{"formula": "beta-cristobalite O2Si", "sg": "No. 122", "case": "+2.4% biaxial strain in the (100) plane, other dimensions held", "xc": "GLLB-SC", "me* [m0]": 0.61, "experiment": "O2Si (amorphous): electron mass = 0.5 m_e (film, tunnelling effective mass, thermally grown thin oxide, Fowler-Nordheim tunnelling)"}
{"formula": "MgS3Te3Zn5", "sg": "No. 156", "case": "+1.5% uniaxial strain along [11-20]", "xc": "GLLB-SC", "computed band gap [eV]": 1.06}
{"formula": "As2Ca3Hg3Sb", "sg": "No. 189", "xc": "MACE-MPA-0 (machine-learned potential)", "atomic volume [A^3/atom]": 26.4}
{"formula": "B4V3", "sg": "No. 71", "case": "at 2 GPa", "xc": "rSCAN", "computed band gap [eV]": 0.00}
{"formula": "Mo2W5", "sg": "No. 166", "xc": "PBEsol", "remark": "without LO-TO splitting", "highest optical phonon frequency at Γ [cm-1]": 236}
{"formula": "Au3Y4Zn", "sg": "No. 123", "case": "-2% biaxial strain in the (001) plane", "xc": "HSE06", "atomic volume [A^3/atom]": 22.6}
{"formula": "C3Cr4N3V2", "sg": "No. 156", "xc": "PBEsol", "formation energy per atom [eV atom⁻¹]": -0.57}
{"formula": "Cs2NaLi2Br5", "sg": "P1", "case": "+1.5% uniaxial strain along [100]", "xc": "HSE12", "remark": "doubtful: the cell's symmetry or starting geometry may have kept it from a lower structure", "computed smallest direct gap [eV]": 5.746}
{"formula": "Co2Na2O6Te", "sg": "No. 12", "xc": "MACE-MPA-0 (machine-learned potential)", "remark": "without LO-TO splitting", "highest optical phonon frequency at Γ [cm-1]": 607}
{"formula": "GeO6Si2", "sg": "No. 21", "case": "-0.8% biaxial strain in the (001) plane", "xc": "r²SCAN", "strain-induced change in total energy [meV/atom]": 0.852, "average in-plane normal stress (+ tensile, − compressive) [GPa]": -1.011}
{"formula": "Nb5Sn", "sg": "No. 65", "xc": "PBEsol", "formation energy per atom [eV atom⁻¹]": -0.12}
{"formula": "Fe2GaLa", "sg": "No. 194", "xc": "PBEsol", "atomic volume [A^3/atom]": 18.4}
{"formula": "LaZn4", "sg": "No. 63", "xc": "PBEsol", "atomic volume [A^3/atom]": 18.8, "experiment": "volume = 20.01 Å³/atom (296 K, diffraction)"}
{"formula": "GaMn3", "sg": "No. 194", "xc": "WC", "near-Fermi-level density of states (DOS, window half-width ≈ 0.2 eV) [states/eV per atom]": 1.488, "spin polarisation in the vicinity of the Fermi level [%]": 63.82, "maximum local spin moment [μ_B]": 1.085, "experiment": "GaMn3 (D0_22, I4/mmm): ordered moment = 3.29 μB (for Mn, 2b site, total magnitude, tilted 21 deg from c-axis, neutron diffraction)"}
{"formula": "PtS3SeTa", "sg": "No. 156", "xc": "HSE06", "near-Fermi-level density of states (DOS, window half-width ≈ 0.2 eV) [states/eV per atom]": 0.276}
{"formula": "InPd5Sc4", "sg": "No. 123", "xc": "r²SCAN", "atomic volume [A^3/atom]": 17.8}
{"formula": "RbMgBiCl6", "sg": "P312", "xc": "HSE06+BSE", "median optical transition energy [eV]": 7.418}
{"formula": "GaInSSe", "sg": "No. 156", "xc": "rev-vdW-DF2", "cell length a [Å]": 3.835, "lattice parameter c [Å]": 8.040, "density ρ [g/cm³]": 4.793, "mean nearest-neighbour (NN) spacing [Å]": 2.524}
{"formula": "C16H6F4N2O2", "sg": "No. 14", "case": "at 4 GPa", "xc": "rVV10", "computed band gap [eV]": 0.87}
{"formula": "Au7Ir", "sg": "No. 225", "xc": "PBEsol", "remark": "without LO-TO splitting", "highest optical phonon frequency at Γ [cm-1]": 167}
{"formula": "NbSe8Ta2W", "sg": "No. 187", "xc": "vdW-DF3-opt1", "near-Fermi-level density of states (DOS, window half-width ≈ 0.4 eV) [states/eV per atom]": 0.555}
{"formula": "KLaO6SnZr", "sg": "No. 82", "case": "+2% biaxial strain in the (110) plane", "xc": "r2SCAN+rVV10", "computed band gap [eV]": 4.14}
{"formula": "CrNaO2", "sg": "No. 12", "xc": "PBEsol", "average Na-site bond length (2 nearest neighbors) [Å]": 2.328}
{"formula": "Br4Te", "sg": "No. 141", "xc": "rev-vdW-DF2", "me* [m0]": 0.80}